Calculated properties

Q: What does HSE06 give for CaCu2Al [R-3m] (remark: without LO-TO splitting)?
A: The highest Γ-point phonon frequency is 319 1/cm.

Q: What does r²SCAN give for tetragonal ZrFe2Pd9 [P4/mmm]?
A: The density of states within about 0.4 eV of the Fermi energy is 0.513 states/eV per atom, the spin polarisation in the vicinity of the Fermi level is -22.59 % and the maximum site-projected spin moment is 3.713 Bohr magnetons.

Q: What does HSE06+D3(BJ) give for monoclinic C5H8F4N2O [C2/c] (ε_biax = +0.75% in the (001) plane)?
A: The theoretical Eg is 6.4 eV.

Task: estimate the PET-MAD-S 1.6+D3(BJ) (machine-learned potential) result for tetragonal BaLaSe2F [P4/nmm].
Answer: C11 89.00 GPa, C12 34.32 GPa, C13 31.05 GPa, C33 58.15 GPa and C44 -4.85 GPa

Q: What does SevenNet-l3i5+D3(BJ) (machine-learned potential) give for tetragonal LiAlTiSe4 [I-4]?
A: The average volume per atom is 25 Å³/atom.

Q: What does PBEsol give for tetragonal La2Zn5Ga3 [P-4m2]?
A: The E_f is -0.5 eV atom⁻¹.

Q: What does HSE06 give for orthorhombic VMo5 [Cmmm]?
A: The B0 is 276 GPa.

Q: What does r²SCAN give for hexagonal Sb3S4 [P6_3/m]?
A: The E_f is -0.1 eV atom⁻¹.

In experiments on unstrained Bi2Te2Se (R-3m), the band gap is 0.3 eV.
Task: estimate the HSE06+D3 result for kawazulite (Bi2Te2Se) (uniaxial [1-100] strain of -1.5%).
Answer: theoretical Eg^dir 0.684 eV, strain energy per atom 1.346 meV/atom and tension-positive uniaxial stress -0.866 GPa

In experiments on ZnSe (F-43m), the volume is 22.55 Å³/atom (diffraction).
Q: What does vdW-DF2 give for tetragonal ZnSe [I4/mmm]?
A: The average volume per atom is 25 Å³/atom.

Task: estimate the BEEF-vdW result for rhombohedral ZnAs2Te [R3m] (remark: doubtful: the gap is so narrow that the bands may be inverted).
Answer: average electron effective mass 0.15 m₀

Task: estimate the HSE06 result for Pb3SeO6 [R-3].
Answer: average electron effective mass 0.52 m₀

Q: What does SCAN give for cubic NbCu2Al [Fm-3m] (remark: doubtful: it includes the strain energy of another functional's geometry)?
A: The E_f is -0.1 eV atom⁻¹.

In the lab, C14H12N2O4 (P-1) shows a volume of 9.58 Å³/atom (150 K, diffraction).
Task: estimate the r²SCAN+D3(BJ) result for triclinic C14H12N2O4 [P-1].
Answer: average volume per atom 9 Å³/atom

Q: What does r²SCAN give for cubic perovskite BaNbO3 [Pm-3m] (ε_biax = -0.5% in the (111) plane)?
A: The density of states within about 0.2 eV of the Fermi energy is 0.251 states/eV per atom, the strain energy per atom is 0.765 meV/atom and the mean in-plane normal stress in the tension-positive convention is -1.572 GPa.

When Mg3BN3 (P63/mmc) is measured, the volume is 12.46 Å³/atom (diffraction).
Task: estimate the LDA result for tetragonal Mg3BN3 [P4/mmm].
Answer: average volume per atom 10 Å³/atom